A15 Nb3Pt (space group Pm-3n) by DFT (PBEsol) → lattice constant a 5.127 Å, density 11.68 g/cm³, mean distance to the nearest neighbour 2.639 Å, shortest distance from Pt to its first shell of neighbours 2.866 Å, longest distance from Pt to its first shell of neighbours 2.866 Å [measured: a = 5.165 Å (single crystal, 300 K, single-crystal X-ray diffraction), density 11.5 g/cm³]
Bi5SbTe6 (space group P3m1, no. 156) by PBE+D3(BJ) → lattice constant a 4.405 Å, lattice constant c 23.71 Å, density 8.053 g/cm³, mean distance to the nearest neighbour 3.089 Å
GeSn2C2 (space group Imm2, no. 44), under 0.5 GPa by rev-vdW-DF2 → lattice constant a 2.984 Å, lattice constant b 3.000 Å, lattice constant c 38.91 Å, density 6.371 g/cm³, mean distance to the nearest neighbour 2.128 Å, shortest distance from C to its first shell of neighbours 1.698 Å
MnFe2Al (space group I4/mmm, no. 139) by DFT (PBEsol) → lattice constant a 3.959 Å, lattice constant c 5.589 Å, density 7.338 g/cm³, mean distance to the nearest neighbour 2.423 Å, shortest distance from Mn to its first shell of neighbours 2.423 Å, longest distance from Mn to its first shell of neighbours 2.423 Å
LiSrTiH6 (space group F-43m) by DFT (PBE) → lattice constant a 7.671 Å, density 2.184 g/cm³, mean distance to the nearest neighbour 1.970 Å
TmNiB2 (space group Pnma, no. 62) by DFT (PBE) → lattice constant a 5.896 Å, lattice constant b 5.139 Å, lattice constant c 6.012 Å
NiHgZn2 (space group P4/mmm, no. 123) by DFT (PBE) → lattice constant a 2.913 Å, lattice constant c 7.477 Å, density 10.21 g/cm³, mean distance to the nearest neighbour 2.616 Å
GeSb2SeTe3, atomically thin sheet by DFT (PBE) → lattice constant a 4.203 Å, mean distance to the nearest neighbour 2.937 Å, height between the outermost atoms 11.06 Å, shortest distance from Se to its first shell of neighbours 2.687 Å, longest distance from Se to its first shell of neighbours 2.687 Å
NaFeAs (sodium iron arsenide) (space group P4/nmm, no. 129), +2.4% equibiaxial strain in (001) by DFT (PBEsol) → lattice constant a 3.960 Å, lattice constant c 6.675 Å, density 4.877 g/cm³, mean distance to the nearest neighbour 2.552 Å, shortest distance from Fe to its first shell of neighbours 2.325 Å, longest distance from Fe to its first shell of neighbours 2.325 Å [measured: unstrained NaFeAs (tetragonal, P4/nmm): a = 3.949, c = 7.04 Å (powder, diffraction)]
Li3SnC2 (space group Imm2) by DFT (PBE) → lattice constant a 4.204 Å, lattice constant b 5.717 Å, lattice constant c 17.37 Å, density 2.602 g/cm³, mean distance to the nearest neighbour 1.939 Å, shortest distance from Li to its first shell of neighbours 2.088 Å
TiNbN2 (space group C2/m, no. 12) by DFT (PBEsol) → lattice constant a 13.23 Å, lattice constant b 3.024 Å, lattice constant c 6.104 Å, density 7.069 g/cm³, mean distance to the nearest neighbour 2.110 Å, β of the conventional cell 103.1 °
CuZnCr4O8 (space group I-4m2, no. 119) by DFT (PBEsol) → lattice constant a 5.903 Å, lattice constant c 8.026 Å, density 5.521 g/cm³, mean distance to the nearest neighbour 1.952 Å, shortest distance from Zn to its first shell of neighbours 1.954 Å, longest distance from Zn to its first shell of neighbours 1.954 Å
Nb4VC5 (space group R-3m, no. 166), under 6 GPa by DFT (PBEsol) → lattice constant a 3.091 Å, lattice constant c 37.62 Å, density 7.723 g/cm³, mean distance to the nearest neighbour 2.170 Å, shortest distance from C to its first shell of neighbours 2.108 Å, longest distance from C to its first shell of neighbours 2.210 Å
TmEuIr2Ge4 (space group Immm, no. 71) by PBE+U → lattice constant a 4.389 Å, lattice constant b 8.909 Å, lattice constant c 16.27 Å
Ruddlesden–Popper Sr3Ti2O7 by DFT (PBE) → lattice constant a 3.935 Å, lattice constant c 20.47 Å, density 4.931 g/cm³, mean distance to the nearest neighbour 2.126 Å, shortest distance from O to its first shell of neighbours 1.965 Å, longest distance from O to its first shell of neighbours 2.002 Å [measured: a = 3.9, c = 20.38 Å (Sr3Ti2O7 type)]
ScCu2InO4 (space group C2/m) by DFT (PBEsol) → lattice constant a 11.63 Å, lattice constant b 3.247 Å, lattice constant c 5.651 Å, density 5.534 g/cm³, mean distance to the nearest neighbour 1.909 Å, β of the conventional cell 99.50 °
Pb3GeSSe2Te, atomically thin sheet, +1.5% uniaxial strain along the shortest lattice vector by DFT (PBE) → lattice constant a 4.399 Å, lattice constant b 8.621 Å, mean distance to the nearest neighbour 2.754 Å, height between the outermost atoms 3.137 Å, shortest distance from Pb to its first shell of neighbours 2.791 Å, longest distance from Pb to its first shell of neighbours 3.254 Å
ScIn4AlN6 (space group Cm, no. 8), under uniaxial strain of -2% in the [100] direction by DFT (PBE) → lattice constant a 12.53 Å, lattice constant b 3.503 Å, lattice constant c 8.304 Å, density 5.793 g/cm³, mean distance to the nearest neighbour 2.062 Å, shortest distance from Al to its first shell of neighbours 1.912 Å
K2BiPb3 (space group R-3m) by DFT (r2SCAN) → lattice constant a 6.637 Å, lattice constant c 16.82 Å, density 7.055 g/cm³, mean distance to the nearest neighbour 3.522 Å
ordered GeS0.5Se0.5 (space group R-3m, no. 166), under 0.5 GPa by DFT (PBEsol) → lattice constant a 3.847 Å, lattice constant c 18.81 Å, density 5.295 g/cm³, mean distance to the nearest neighbour 2.699 Å, shortest distance from Se to its first shell of neighbours 2.760 Å, longest distance from Se to its first shell of neighbours 2.760 Å
layered perovskite Li2La2Ti3O10 by DFT (PBEsol) → lattice constant a 3.837 Å, lattice constant c 26.25 Å, density 5.116 g/cm³, mean distance to the nearest neighbour 1.975 Å, shortest distance from Li to its first shell of neighbours 2.021 Å, longest distance from Li to its first shell of neighbours 2.021 Å [measured: a = 3.83, c = 26.56 Å (powder X-ray diffraction)]
rocksalt lead(II) selenide (space group Fm-3m, no. 225), +2% equibiaxial strain in (111) by DFT (PBE) → lattice constant a 6.260 Å, density 7.756 g/cm³, mean distance to the nearest neighbour 3.130 Å, shortest distance from Se to its first shell of neighbours 3.130 Å, longest distance from Se to its first shell of neighbours 3.130 Å, strain normal to the (111) plane -2.025 % [measured: unstrained PbSe (Fm-3m): density 8.3 g/cm³; unstrained PbSe (halite, Fm-3m): a = 6.124 Å (298 K)]
Al4PSb2As (space group Pmm2, no. 25) by DFT (PBEsol) → lattice constant a 4.148 Å, lattice constant b 8.303 Å, lattice constant c 5.870 Å, density 3.757 g/cm³, mean distance to the nearest neighbour 2.488 Å, shortest distance from Al to its first shell of neighbours 2.415 Å
ordered Sn0.75Ge0.25O (space group Cm, no. 8), under 4 GPa by rev-vdW-DF2 → lattice constant a 4.799 Å, lattice constant b 4.612 Å, lattice constant c 11.18 Å, density 6.613 g/cm³, mean distance to the nearest neighbour 2.070 Å, shortest distance from Ge to its first shell of neighbours 1.926 Å
NaZnCO3F (space group P-6m2) by DFT (r2SCAN) → lattice constant a 4.874 Å, lattice constant c 3.804 Å, density 3.551 g/cm³, mean distance to the nearest neighbour 1.626 Å, shortest distance from O to its first shell of neighbours 1.285 Å, longest distance from O to its first shell of neighbours 1.285 Å
H4ScNF4 (space group I4/mcm, no. 140) by r2SCAN+D3(BJ) (remark: doubtful) → lattice constant a 5.464 Å, lattice constant c 13.28 Å
CdZnSn2O6 (space group R3, no. 146) by DFT-LDA → lattice constant a 5.371 Å, lattice constant c 14.21 Å, density 7.173 g/cm³, mean distance to the nearest neighbour 2.046 Å, shortest distance from O to its first shell of neighbours 2.029 Å, longest distance from O to its first shell of neighbours 2.253 Å
ZrSnGe4Si2O16 (space group Cm), -1.6% uniaxial strain along [001] by DFT (r2SCAN) → lattice constant a 8.946 Å, lattice constant b 5.854 Å, lattice constant c 9.832 Å, density 5.833 g/cm³, mean distance to the nearest neighbour 1.857 Å, shortest distance from Zr to its first shell of neighbours 2.011 Å
CuSnO2 (space group P4mm, no. 99), +1.5% equibiaxial strain in (001) by rev-vdW-DF2 → lattice constant a 3.907 Å, lattice constant c 4.069 Å, density 5.726 g/cm³, mean distance to the nearest neighbour 2.051 Å, shortest distance from Cu to its first shell of neighbours 1.978 Å, longest distance from Cu to its first shell of neighbours 1.978 Å
Ru7Pt3 (space group Amm2, no. 38) by DFT (PBEsol) → lattice constant a 4.317 Å, lattice constant b 2.716 Å, lattice constant c 23.57 Å, density 15.54 g/cm³, mean distance to the nearest neighbour 2.655 Å, shortest distance from Pt to its first shell of neighbours 2.656 Å
Fe8PtNi3 (space group P-3m1, no. 164), under uniaxial strain of -1.5% in the [0001] direction by DFT (PBEsol) → lattice constant a 2.555 Å, lattice constant c 24.45 Å, density 9.828 g/cm³, mean distance to the nearest neighbour 2.478 Å, shortest distance from Fe to its first shell of neighbours 2.456 Å, longest distance from Fe to its first shell of neighbours 2.652 Å
WTi2VS8 (space group Cmm2, no. 35) by DFT (r2SCAN) → lattice constant a 8.194 Å, lattice constant b 8.274 Å, lattice constant c 6.652 Å, density 4.322 g/cm³, mean distance to the nearest neighbour 2.333 Å, shortest distance from Ti to its first shell of neighbours 2.349 Å